| formula | space group | case | functional | result | measured |
|---|---|---|---|---|---|
| Mn$_{3}$Se$_{2}$Te | P$\bar{3}$m1 | Cl$_{\mathrm{Te}}$, 1 out of 6 | PBEsol | lattice constant a 3.795 Å; lattice constant c 9.321 Å; mean distance from the doped site to its 6 nearest neighbours 2.976 Å; change in volume per atom -2.156 % | - |
| MgRuSn$_{4}$ | I4/mcm | - | r2SCAN | lattice constant a 6.783 Å; lattice constant c 11.29 Å | a = 6.747, c = 11.181 Å (diffraction) |
| YCu | - | film with its surfaces parallel to the (110) planes, ≈7-Å-thick layer | PBE | lattice constant a 3.477 Å; lattice constant b 4.917 Å; mean distance to the nearest neighbour 2.930 Å; height between the outermost atoms 4.921 Å | - |
| NbWSe$_{3}$Te | Pm | Sb$_{\mathrm{Te}}$ (next to 3 W), 1 out of 4 | PBE+D3(BJ) | lattice constant a 5.893 Å; lattice constant b 3.373 Å; lattice constant c 12.92 Å; mean distance from the doped site to its 3 nearest neighbours 2.768 Å; change in volume per atom -0.980 % | - |